Simulation summary

We ran r²SCAN+rVV10 on D022 VAl3 (space group I4/mmm) and found that its B0 is 134 GPa.
We ran DFT-r2SCAN on Mn2C (space group I41/amd) and found that its B0 is 108 GPa.
We ran r²SCAN+rVV10 on In8CAs7S31F (space group P1) and found that its B0 is 22 GPa.
We ran DFT-r2SCAN on Ba2Ni2GaP (space group Cmc21) and found that its B0 is 57 GPa.
We ran DFT-r2SCAN on NaAlSe2 (space group I-42d) and found that its B0 is 33 GPa.
We ran r²SCAN+rVV10 on LiCuTe (space group F-43m) and found that its B0 is 52 GPa.
When ordered Na0.75Li0.25NbO3 (space group R-3) is calculated with DFT-PBEsol, the B0 is 80 GPa.
When CeO2 (Fm-3m) is measured, the bulk modulus is 220 GPa (powder, high-pressure synchrotron X-ray diffraction). We ran DFT-r2SCAN on cubic CeO2 and found that its B0 is 192 GPa.
When LiLu2BiO6 (space group P21/c) is calculated with DFT-r2SCAN, the B0 is 84 GPa.
When HfGe11S24 (space group P2) is calculated with r²SCAN+rVV10, the B0 is 25 GPa.
When K3HgInTeS3 (space group P21/c) is calculated with DFT-r2SCAN, the B0 is 19 GPa.
When CuCrO4 (space group C2/c) is calculated with r²SCAN+U+rVV10, the B0 is 61 GPa.